When Sc2RuZn (No. 225) is calculated with r²SCAN, the volume is 17.2 Å³/atom.
When GaAsH2Cl2 (No. 59) is calculated with r2SCAN+D4, the volume is 21.2 Å³/atom.
When aluminium thiophosphate (No. 16) is calculated with HSE06+D3, the volume is 24.0 Å³/atom. Experiment gives it a volume of 23.99 Å³/atom (diffraction).
When WO2Cl2·H2O (No. 31) is calculated with r2SCAN+rVV10, the volume is 14.9 Å³/atom.
When KHgBi (P-6m2) is calculated with r2SCAN+rVV10, the volume is 36.8 Å³/atom.
We ran r²SCAN on Tl2PbSb (No. 129) and found that its volume is 31.0 Å³/atom.
We ran r2SCAN+rVV10 on Pd2SBr2 (No. 141) and found that its volume is 28.6 Å³/atom.
We ran r²SCAN on Cr2NbN3 (No. 187) and found that its volume is 9.5 Å³/atom.
We ran r2SCAN+rVV10 on Cs2S3 (Cmc21) and found that its volume is 33.4 Å³/atom. In experiments on Cs2S3 (Cmc21), the volume is 34.21 Å³/atom (diffraction).
When 1T-germanium disulphide is calculated with r2SCAN+D4, the volume is 19.9 Å³/atom. In the lab, GeS2 (I-42d) shows a volume of 22.88 Å³/atom (diffraction).
We ran r2SCAN+rVV10 on YAgCdP2 (P3m1) and found that its volume is 20.6 Å³/atom.
When Rb2GeI2Br2 (No. 42) is calculated with r2SCAN+rVV10, the volume is 38.5 Å³/atom.
We ran r²SCAN on CsPbSF (Pmn21) and found that its volume is 27.6 Å³/atom.
We ran r²SCAN on Zr2Ru (No. 139) and found that its volume is 19.1 Å³/atom.
When Pt3Ga2Al3Si (No. 119) is calculated with r²SCAN, the volume is 16.9 Å³/atom.
We ran r²SCAN on wurtzstannite copper zinc tin sulphide and found that its volume is 19.8 Å³/atom. In experiments on Cu2ZnSnS4 (I-4), the volume is 20.02 Å³/atom (293 K, diffraction).
When Ca2ZnP2 (No. 59) is calculated with r²SCAN, the volume is 21.9 Å³/atom.
We ran r2SCAN+rVV10 on Au3TaTe4 (No. 121) and found that its volume is 30.3 Å³/atom.
We ran r2SCAN+U+rVV10 on BaNi(O2)2 (No. 71) and found that its volume is 15.9 Å³/atom.
When Li2ZnS2 (No. 115) is calculated with r2SCAN+rVV10, the volume is 16.7 Å³/atom.
We ran r²SCAN on W3Mo4Mn (Im-3m) and found that its volume is 15.5 Å³/atom.
We ran r2SCAN+D3 on BaRhN (P4/mmm) and found that its volume is 21.0 Å³/atom.
When A15 Zr3Au is calculated with r²SCAN, the volume is 20.9 Å³/atom. In experiments on it, the volume is 20.64 Å³/atom (diffraction).
When actinium trihydride (No. 176) is calculated with r²SCAN, the volume is 18.2 Å³/atom.
When aluminium triiodide (No. 14) is calculated with r2SCAN+rVV10, the volume is 41.2 Å³/atom. In experiments on AlI3 (P21/c), the volume is 41.17 Å³/atom (diffraction).
We ran r2SCAN+rVV10 on Sc3RhC4 (No. 71) and found that its volume is 11.5 Å³/atom. In experiments on Sc3RhC4 (C2/m), the volume is 11.55 Å³/atom (diffraction).
We ran r2SCAN+rVV10 on LaSbSe (No. 129) and found that its volume is 27.9 Å³/atom.
We ran r²SCAN on NaMo2SbO8 (No. 5) and found that its volume is 13.7 Å³/atom.
When Zn2Si2O3(BO3)2 (No. 81) is calculated with r2SCAN+rVV10, the volume is 13.5 Å³/atom.
We ran r²SCAN on ThPtSb (No. 186) and found that its volume is 25.0 Å³/atom.
We ran GGA-PBE on Na2LiSb (No. 216) and found that its volume is 23.4 Å³/atom.
When Li2CuUO4 (No. 119) is calculated with r2SCAN+U, the volume is 10.7 Å³/atom.